DFT results

Q: What does rVV10 give for Sb₂AsBi₉ (P1)?
A: The theoretical band gap is 0.00 eV.

Task: estimate the PBEsol result for intermetallic TiTaCr₄ (F4̄3m) (+1% biaxial strain in the (110) plane).
Answer: density of states within about 0.2 eV of the Fermi level 0.641 states/eV per atom, energy relative to the unstrained cell 2.970 meV/atom and mean in-plane stress, positive in tension 3.574 GPa

Task: estimate the r2SCAN result for Au3Li (Pm-3m) (remark: without LO-TO splitting).
Answer: highest zone-center phonon 282 cm-1

Q: What does BEEF-vdW give for CsHS₃ (P2₁)?
A: The theoretical band gap is 1.75 eV.

Q: What does SCAN+rVV10 give for SiC (carborundum) (Cmmm) (-0.8% biaxial strain in the (001) plane)?
A: The theoretical band gap is 0.00 eV.
Experimentally, unstrained SiC (4H polytype, P63mc) has a band gap of 3.26 eV.

Task: estimate the LDA (VWN) result for Zn4AuCu (P4/mmm) (on the lattice of Pd4AuCu).
Answer: density of states within about 0.2 eV of the Fermi level 0.232 states/eV per atom

Task: estimate the PBEsol result for intermetallic LaRu (P6₃/mmc).
Answer: mean Fermi velocity 5.737 10⁵ m/s, shear modulus (Hill average) 24.55 GPa, Young's modulus (Hill average) 67.77 GPa, elastic constant C11 115.3 GPa, elastic constant C12 77.89 GPa and elastic constant C13 64.71 GPa

Q: What does r2SCAN+D3(BJ) give for LiYCl4 (C2/m) (+2% uniaxial strain along [010])?
A: The lowest optical phonon at the zone centre (negative if imaginary) is 70.28 cm⁻¹.

Task: estimate the HSE03 result for Hf2SnC (R3m).
Answer: theoretical band gap 0.00 eV

Q: What does HSE06 give for Ba₄BiAsO₈ (Cmmm) (+1.5% uniaxial strain along [100], other dimensions held)?
A: The theoretical smallest direct gap is 3.058 eV, the energy relative to the unstrained cell is 1.896 meV/atom and the uniaxial stress, positive in tension is 2.401 GPa.

Q: What does SCAN give for Sr₂BiNbO₆ (strontium bismuth niobium oxide) (R3̄)?
A: The electron effective mass is 0.51 m_e.

Q: What does r2SCAN give for intermetallic In₂ScTi₅Ag₄ (I4/mmm)?
A: The magnetic moment is 0.54 μB/atom.